## CsPbBr2I [Amm2]
PBE results
direction-averaged hole mass mh (harmonic mean): 0.185 m₀

## Al2NCl [P3m1], at 2 GPa
rVV10 results
remark: doubtful
N(E) within ~0.4 eV of EF: 0.146 states/eV per atom

## CaF2 [Fm-3m]
GW (G0W0 from PBE) results
computed lowest direct band-gap energy E_dir: 11.03 eV
experimental value: smallest direct gap 12.1 eV (far-UV reflectance)

## ordered ZnSe0.5Te0.5 [R3m], +1.5% biaxial strain in the (0001) plane
r2SCAN results
elastic strain energy: 3.367 meV/atom
average of the two in-plane principal stresses (tension taken as positive): 1.655 GPa

## LaCuAl3 [I4mm]
PET-MAD-S 1.6 (machine-learned potential) results
remark: without LO-TO splitting
highest optical phonon frequency at Γ: 305 1/cm

## Co3Ni2Si10 [C2/m], +2% uniaxial strain along [001], other dimensions held
PBEsol results
N(E) within ~0.4 eV of EF: 0.224 states/eV per atom
elastic strain energy: 5.236 meV/atom
axial stress under uniaxial loading (tensile positive): 6.385 GPa

## HfPtS2Se2 [Pm]
HSE06@PBE results
computed lowest direct band-gap energy E_dir: 1.347 eV

## ScAlO3 perovskite [Pnma], -1.2% biaxial strain in the (001) plane
BLYP results
computed E_gap: 4.61 eV

## Y3GeN3O2 [Fmm2], on the lattice of La3GeN3O2
HSE06@PBE results
remark: doubtful: a control may not isolate what it is meant to, or may not be quite as described
computed lowest direct band-gap energy E_dir: 3.830 eV

## Y2Bi2PCl [P3m1]
optB88-vdW results
N(E) within ~0.4 eV of EF: 0.668 states/eV per atom

## 2H-Si, +1% uniaxial strain along [1-100]
modified Tersoff (force field) results
mean atomic volume: 20.2 Å^3/atom
experimental value: unstrained Si (Fd-3m): volume 20.02 Å³/atom (298 K, diffraction)

## NbCrMo [P3m1], on the lattice of NbWMo
WC results
N(E) within ~0.2 eV of EF: 0.647 states/eV per atom
average Fermi velocity: 5.837 10⁵ m/s

## ordered Zr0.75Ti0.25PtSi [Pm], +1% biaxial strain in the (001) plane
r2SCAN results
a: 6.634 Å
unit cell dimension b: 3.921 Å
c: 7.463 Å
density: 10.39 g/cm³
average nearest-neighbor distance: 2.550 Å
minimum first-shell distance around Pt: 2.422 Å

## Li2TaAsO6 [R3]
MACE-MPA-0 (machine-learned potential) results
remark: without LO-TO splitting
highest optical phonon frequency at Γ: 825 1/cm

## Cs2TlNiF6 [Fm-3m], at 10 GPa
RPBE results
computed E_gap: 0.00 eV

## ordered Sn0.5GeSi1.5N4 [Pm], at 5 GPa
LDA results
computed E_gap: 2.89 eV